Sm$_{3}$Fe$_{3}$B$_{2}$C$_{3}$ in P6$_{3}$/mmc by PBE -> volume 14.3 Å³/atom
ordered W$_{0.5}$Mo$_{0.5}$Co$_{3}$ in P$\bar{6}$m2, under 5 GPa by PBE -> volume 11.3 Å³/atom
SnSi5Ge6 in C2 by PET-OMAD-S (machine-learned potential) -> volume 22.2 Å³/atom
InBNP in P3m1 by r2SCAN -> volume 13.9 Å³/atom
CrMoO6 in Pmm2 by SevenNet-l3i5 (machine-learned potential) (remark: doubtful: it relaxed to a cell whose proportions differ from the given one's by over 8%) -> volume 15.8 Å³/atom
ordered Cd$_{0.5}$Zn$_{1.5}$SnO$_{3}$ in Pmm2 by PBE+D3(BJ) -> volume 15.7 Å³/atom
KSr2AsBr2 in P-6m2 by PET-MAD-S 1.6 (machine-learned potential) -> volume 34.0 Å³/atom
TaPtAl2 in I4/mmm by WC -> volume 15.6 Å³/atom
LiPdAl$_{2}$ in Fm$\bar{3}$m by rSCAN -> volume 13.9 Å³/atom [experimental value: volume = 13.81 Å³/atom (diffraction)]
MgFeF$_{4}$ in Cmmm, -2.25% axial strain in the [001] direction by PBEsol -> volume 11.5 Å³/atom
ordered Sn$_{0.25}$Si$_{0.25}$Ge$_{0.5}$ in P$\bar{4}$m2 by MACE-MPA-0 (machine-learned potential) -> volume 25.0 Å³/atom
ZrMoSe5 in I4mm by PET-MAD-S 1.6 (machine-learned potential) -> volume 41.1 Å³/atom
Ti$_{2}$P$_{4}$Se in P$\bar{6}$m2 by LDA -> volume 21.6 Å³/atom
Al3As2Sb in P3m1 by r2SCAN+D3(BJ) -> volume 24.6 Å³/atom
GeC in P6$_{3}$/mmc by PBE+D3(BJ) -> volume 15.8 Å³/atom
HfWZr$_{2}$S$_{8}$ in C2/m by PBE -> volume 22.1 Å³/atom
SiC in P$\bar{6}$m2 by SCAN -> volume 9.0 Å³/atom [experimental value: SiC (24-layer polytype, R3m): volume = 10.37 Å³/atom (diffraction)]
Ga$_{2}$AlSb$_{3}$ in P3m1 by PET-MAD-S 1.6 (machine-learned potential) -> volume 29.1 Å³/atom
Zn2SeTe in P-4m2 by PBE+D3(BJ) -> volume 25.3 Å³/atom
BaAl$_{2}$ in Fd$\bar{3}$m by vdW-DF-cx -> volume 24.9 Å³/atom
WTiV$_{2}$O$_{8}$ in C2/m by PET-OMat-S (machine-learned potential) -> volume 11.1 Å³/atom
Ba$_{3}$O$_{2}$S in I4/mmm by LDA -> volume 24.5 Å³/atom
LiAlNi4Se8 in F-43m by PBEsol -> volume 18.5 Å³/atom
Li$_{2}$Co$_{3}$SbO$_{8}$ in R$\bar{3}$m by PET-MAD-S 1.6 (machine-learned potential) -> volume 9.6 Å³/atom
MgZn4O5 in R3m by rigid-ion Morse (force field) -> volume 11.7 Å³/atom
In$_{4}$Ga$_{2}$P$_{3}$Sb$_{3}$ in P3m1 by PBE -> volume 29.9 Å³/atom
Al3Ga2P3As2 in R3m by PBEsol -> volume 21.3 Å³/atom
half-Heusler VFeSb by r2SCAN -> volume 15.9 Å³/atom
rhombohedral RbGeI$_{3}$ by LDA -> volume 38.6 Å³/atom [experimental value: RbGeI3 (Pm-3m): volume = 43.07 Å³/atom (diffraction)]
ordered Sc$_{0.5}$In$_{0.5}$N in P3m1 by PET-OMAD-S (machine-learned potential) -> volume 14.8 Å³/atom
ordered Ba$_{0.5}$Ca$_{0.5}$ZrO$_{3}$ in Amm2 by SevenNet-l3i5 (machine-learned potential) -> volume 15.1 Å³/atom
PbTiO$_{3}$ in I4/mcm by PBE -> volume 12.5 Å³/atom [experimental value: PbTiO3 (P4mm): volume = 12.67 Å³/atom (158 K, diffraction)]